DFT results

At the DFT (r2SCAN) level, NaInSe2 (space group I41/amd) shows a r2SCAN high-frequency relative permittivity of 7.82.

At the DFT (r2SCAN) level, SrZr(BO3)2 (space group R-3, #148) shows a r2SCAN high-frequency relative permittivity of 3.21.

At the DFT (r2SCAN) level, Ag3CuTeS (space group P21) shows a r2SCAN high-frequency relative permittivity of 14.96.

According to DFT (r2SCAN), MgCN2 (magnesium carbodiimide) (space group Cmcm, #63) has a r2SCAN high-frequency relative permittivity of 3.02.

According to DFT (r2SCAN), GeS2 (germanium disulphide) (space group P6_222, #180) has a r2SCAN high-frequency relative permittivity of 5.17.

At the DFT (r2SCAN) level, AlN (aluminium nitride) (space group R-3m, #166) shows a r2SCAN high-frequency relative permittivity of 20.06. Experimentally, AlN (P63mc) has an electronic permittivity of 4.6.

According to DFT (r2SCAN), AlVO4-type aluminium orthophosphate (space group P-1, #2) has a r2SCAN high-frequency relative permittivity of 2.70. In experiments on AlPO4 (P3221), the electronic permittivity is 2.35 (along c, optical value quoted from Weber's handbook).

At the DFT (r2SCAN) level, BaMgZrTe4 (space group I-4, #82) shows a r2SCAN high-frequency relative permittivity of 6.65.

At the DFT (r2SCAN) level, LiTlBr4 (space group I-4, #82) shows a r2SCAN high-frequency relative permittivity of 3.75.

At the DFT (r2SCAN) level, Rb10MoAs14O2S2I2 (space group P1, #1) shows a r2SCAN high-frequency relative permittivity of 3.82.

According to DFT (r2SCAN), MgSiO3 (magnesium metasilicate) (space group Fmmm, #69) has a r2SCAN high-frequency relative permittivity of 2.11. In the lab, MgSiO3 (Pbca) shows an electronic permittivity of 2.66 (along c, 60 K, polarised infrared reflectance).

At the DFT (r2SCAN) level, ordered Hg0.5Cd0.5Se (space group Pna2_1, #33) shows a r2SCAN high-frequency relative permittivity of 9.29.

According to DFT (r2SCAN), Bi2O3 (bismuth sesquioxide) (space group Cmcm, #63) has a r2SCAN high-frequency relative permittivity of 8.44.

According to DFT (r2SCAN), Tl6Si2O7 (space group P-3, #147) has a r2SCAN high-frequency relative permittivity of 4.41.

According to DFT (r2SCAN), Si2O3NH (space group R3m, #160) has a r2SCAN high-frequency relative permittivity of 2.10.

At the DFT (r2SCAN) level, Sn2B2O7 (space group C2/m, #12) shows a r2SCAN high-frequency relative permittivity of 3.78.

According to DFT (r2SCAN), Rb3SeS2 (space group Immm, #71) has a r2SCAN high-frequency relative permittivity of 2.85.

According to DFT (r2SCAN), Ca5Zr3Ge6SiTeO28 (space group Pm, #6) has a r2SCAN high-frequency relative permittivity of 4.08.

According to DFT (r2SCAN), TiO2 (titanium(IV) oxide) (space group C2/c, #15) has a r2SCAN high-frequency relative permittivity of 3.81. As measured, TiO2 (rutile, P42/mnm) has an electronic permittivity of 7 (single crystal, direction not clearly stated).

According to DFT (r2SCAN), CdTe (cadmium(II) telluride) (space group Im-3, #204) has a r2SCAN high-frequency relative permittivity of 3.20. Measurements on CdTe (F-43m) find an electronic permittivity of 7.13.

At the DFT (r2SCAN) level, PbWS4 (space group I4_1/a, #88) shows a r2SCAN high-frequency relative permittivity of 9.92.

At the DFT (r2SCAN) level, ZnAl2Se4 (zinc aluminum selenide) (space group C2/m, #12) shows a r2SCAN high-frequency relative permittivity of 7.96.

According to DFT (r2SCAN), K2SnTe3 (space group Cmce, #64) has a r2SCAN high-frequency relative permittivity of 6.37.

At the DFT (r2SCAN) level, Mg3MoN4 (space group P2/c, #13) shows a r2SCAN high-frequency relative permittivity of 8.42.

According to DFT (r2SCAN), NbVO5 (space group Cm, #8) has a r2SCAN high-frequency relative permittivity of 5.07.

At the DFT (r2SCAN) level, TeO3 (space group Im-3) shows a r2SCAN high-frequency relative permittivity of 4.45.

According to DFT (r2SCAN), LiP (space group P21/c) has a r2SCAN high-frequency relative permittivity of 9.19.

According to DFT (r2SCAN), MgSe (space group P4222) has a r2SCAN high-frequency relative permittivity of 4.10. When MgSe (rock-salt, Fm-3m) is measured, the electronic permittivity is 5.95.

According to DFT (r2SCAN), Rb4NaGeO3(NH)(NH2) (space group P-1, #2) has a r2SCAN high-frequency relative permittivity of 2.71.

At the DFT (r2SCAN) level, BaSrYTaO6 (space group Pc, #7) shows a r2SCAN high-frequency relative permittivity of 4.16.

At the DFT (r2SCAN) level, Ba3Sm4O9 (space group R3) shows a r2SCAN high-frequency relative permittivity of 3.97.

At the DFT (r2SCAN) level, Tl2Hg3Te4 (space group C2/c, #15) shows a r2SCAN high-frequency relative permittivity of 13.09.